With HSE, we obtain for a neutral O interstitial (Oᵢ) in K₂H₂FeOF₅ (space group #15) (44-atom simulation cell) a computed widest DOS gap near the Fermi level EF of 4.266 eV, a computed E_LUMO − E_HOMO of 4.266 eV, a total spin moment per cell of 20 μ_B and a maximum atom-resolved spin moment of 4.234 μ_B. With HSE, we obtain for In incorporated on the Si sublattice (In_Si) (site 12 of 14) in GeSi₇ (space group #160) (on 1 of 42 sublattice sites) a computed widest DOS gap near the Fermi level EF of 0.686 eV and a computed E_LUMO − E_HOMO of 0.000 eV. Calculations on Cd incorporated on the Zn sublattice (Cd_Zn) (site 7 of 7) in Zn₇S₄Te₃ (space group #160) (on 1 of 21 sublattice sites) with TASK yield a computed widest DOS gap near the Fermi level EF of 1.403 eV and a computed E_LUMO − E_HOMO of 1.403 eV. Calculations on FeRb₂F₅ (space group #123) with GGA-PBEsol (remark: not the ground state) yield a computed widest DOS gap near the Fermi level EF of 0.808 eV and a computed E_LUMO − E_HOMO of 0.808 eV. With r²SCAN, we obtain for AlSiP (space group #156) a computed widest DOS gap near the Fermi level EF of 1.283 eV and a computed E_LUMO − E_HOMO of 1.283 eV. Calculations on W substituting for Zn in chalcopyrite ZnSiAs2 (space group I-42d) (1 in 10) with HSE yield a computed widest DOS gap near the Fermi level EF of 1.139 eV and a computed E_LUMO − E_HOMO of 1.139 eV. In experiments on undoped ZnSiAs2 (I-42d), the band gap is 1.7 eV. With DD-RSH-CAM, we obtain for R-phase bismuth iron oxide a computed widest DOS gap near the Fermi level EF of 4.022 eV, a computed E_LUMO − E_HOMO of 4.022 eV and a maximum atom-resolved spin moment of 4.287 μ_B. Measurements on it find an ordered moment of 4.11 μB (rhombohedrally distorted perovskite, single crystal, for Fe). Calculations on GeSi₂ (space group #53) with optB86b-vdW (remark: doubtful) yield a computed widest DOS gap near the Fermi level EF of 0.459 eV and a computed E_LUMO − E_HOMO of 0.459 eV. With r²SCAN50, we obtain for RbCN₅O₂ (space group #1) a computed widest DOS gap near the Fermi level EF of 7.586 eV and a computed E_LUMO − E_HOMO of 7.586 eV. With r²SCAN, we obtain for Al substituting for Ga (site 5 of 7) in Ga7P3As3Sb (space group R3m) (1 in 21) a computed widest DOS gap near the Fermi level EF of 0.239 eV and a computed E_LUMO − E_HOMO of 0.239 eV. With mBJ, we obtain for S incorporated on the N sublattice (S_N) in AlY₄SiNO₈ (space group #14) (on 1 of 4 sublattice sites) (remark: doubtful) a computed widest DOS gap near the Fermi level EF of 2.677 eV. Experiment gives undoped AlY4SiNO8 (P21/c) a band gap of 4.56 eV (powder, 295 K, diffuse reflectance). Calculations on Sn incorporated on the Ga sublattice (Sn_Ga) (site 3 of 3) in Al₃Ga₄InP₈ (space group #6) (on 1 of 8 sublattice sites) with WC yield a computed widest DOS gap near the Fermi level EF of 1.170 eV and a computed E_LUMO − E_HOMO of 0.000 eV.